Computed values

We ran LDA on Ga (R-3m) (under 1 GPa pressure) and found that its volume is 20.8 Å³/atom. In the lab, Ga (Cmcm) at ambient pressure shows a volume of 18.63 Å³/atom (220 K, diffraction).
We ran PBEsol on Sr3La4O9 (R32) (lattice parameters set to Ba3La4O9 values) and found that its softest optical mode frequency at q = 0 (negative if unstable) is -49.73 cm⁻¹, its one-third of the trace of the high-frequency dielectric tensor is 4.113, its directionally averaged long-wavelength refractive index is 2.028 and its Δn (ne − no) is -0.010.
When Rb3ClBr2 (P-3m1) is calculated with PBEsol+SOC, the volume is 38.3 Å³/atom.
We ran HSE06+D3 on C3ClN (P21/m) and found that its calculated lowest direct bandgap is 5.207 eV.
We ran PBEsol on MgGa2Ge (P4/mmm) (remark: without LO-TO splitting) and found that its ω_max(Γ) is 221 cm⁻¹.
We ran HSE06 on In5N4Sb (I-4) and found that its calculated band gap is 0.17 eV.
When Co2VSi3 (P-4m2) is calculated with HSE06, the C33 is 334.2 GPa, the C44 is 113.4 GPa, the Poisson's ratio νH in the Hill approximation is 0.301, the aggregate compressional wave velocity VP is 7.737 km s⁻¹, the transverse sound velocity vt of the polycrystalline aggregate is 4.130 km s⁻¹ and the Debye temperature from elastic constants is 588.7 K.
When Ga2AlNP2 (P3m1) is calculated with PET-OMAD-S+D3(BJ) (machine-learned potential) (remark: without LO-TO splitting), the ω_max(Γ) is 684 cm⁻¹.